Calculated properties

FePd9Ga2 (P4/mmm) was studied in r2SCAN meta-GGA, where its volume equals 14.6 Å³ per atom. Within r2SCAN meta-GGA, Ni2TiO4 (Fd-3m) is found to have a volume of 10.3 Å³ per atom. Within r2SCAN meta-GGA, Sc₅ZrN₄ (C2/m, monoclinic) is found to have a volume of 14.1 Å³ per atom. Within r2SCANh, NiGa₁₅Si₈Te₈ (C2, monoclinic) is found to have a volume of 25.1 Å³ per atom. Within r2SCAN meta-GGA, Pr3HoO6 (Ia-3) is found to have a volume of 17.0 Å³ per atom. CdSnSbAs (Cc) was studied in r2SCAN+rVV10, where its volume equals 31.0 Å³ per atom. MgGa₂GeN₄ (Pmn2₁, orthorhombic) was studied in r2SCAN meta-GGA, where its volume equals 11.5 Å³ per atom. Within r2SCAN+rVV10, Ba₄BiS₂ (Cmcm, orthorhombic) is found to have a volume of 38.9 Å³ per atom. TbRhGe (Pnma, orthorhombic) was studied in r2SCAN meta-GGA, where its volume equals 18.8 Å³ per atom. As measured, TbRhGe (Pnma) has a volume of 18.94 Å³/atom (diffraction). Within r2SCAN meta-GGA, Y₄Ge₅Si₂ (C222₁, orthorhombic) is found to have a volume of 20.8 Å³ per atom. Within r2SCAN+rVV10, Bi₉In₂₇Te₁₈F (I4̄m2, tetragonal) (spin polarization neglected) is found to have a volume of 29.4 Å³ per atom. Within r2SCAN meta-GGA, NiAs-type TiAs is found to have a volume of 17.6 Å³ per atom.